Task: estimate the a learned potential, at 300 K with vibrations, on a structure that the potential relaxed and DFT didn't result for Y2Si2O7 (C2, No. 5).
Answer: volume at room temperature from a machine-learned potential including vibrational effects 12.35 Å3/atom
As measured, Y2Si2O7 (C2/m) has a volume of 12.91 Å³/atom (100 K, diffraction).